Calculated properties

Task: estimate the DFT (r2SCAN) result for LiGdPb (space group P63mc).
Answer: shear modulus G 41.3 GPa and modulus of elasticity in tension 98 GPa

Q: What does DFT (r2SCAN) give for SrCuBi (space group P63/mmc)?
A: The magnetic moment is 0.00 Bohr magnetons per atom.

Task: estimate the DFT (r2SCAN) result for SrAcInO4 (space group C2/m).
Answer: mass density 7.34 g cm⁻³, energy relative to competing phases 43 meV per atom and atomization energy per atom 5.53 eV atom⁻¹

Q: What does r2SCAN+rVV10 give for Cs3Ag4C16Cl7 (space group Pm)?
A: The mass density is 3.93 g cm⁻³, the energy relative to competing phases is 47 meV per atom, the atomization energy per atom is 5.52 eV atom⁻¹ and the Fermi-level density of states is 0.01 per eV per atom.

Task: estimate the hybrid DFT (HSE06) result for Fr2MgSnTe4 (space group I-42m).
Answer: calculated minimum vertical gap between the valence and conduction bands 2.22 eV

Task: estimate the DFT-PBE result for MnCrF6 (space group P-1).
Answer: volume per atom 12.8 Å3/atom

Q: What does r2SCAN+U give for BaMnFe3O7 (space group Cc)?
A: The magnetic moment is 0.00 Bohr magnetons per atom.

Q: What does r2SCAN+U+rVV10 give for FeF2 (space group P2/m)?
A: The largest atomic magnetic moment is 3.47 Bohr magnetons, the net magnetization is 0.64 T and the energy of the lowest non-ferromagnetic order relative to the ferromagnetic state is -10 meV per magnetic atom.
Measurements on FeF2 (amorphous) find a saturation moment per atom of 1.3 μB (film, approximate; saturated at high field, below 21 K, magnetization). Measurements on FeF2 (rutile, P42/mnm) find an ordered moment of 4.05 μB (powder, for Fe, neutron diffraction).

Q: What does vdW-DF3-opt2 give for 3R-MoS2 (space group R3m)?
A: The magnetic moment is 0.00 Bohr magnetons per atom.

Q: What does DFT (r2SCAN) give for Gd2O2Se (space group I4/mmm)?
A: The bulk modulus B is 87 GPa.

Q: What does DFT (r2SCAN) give for cubic tetranickel nitride?
A: The mass density is 8.16 g cm⁻³.

Task: estimate the DFT (r2SCAN) result for HfPt3B2 (space group P6/mmm).
Answer: volume per atom 13.5 Å3/atom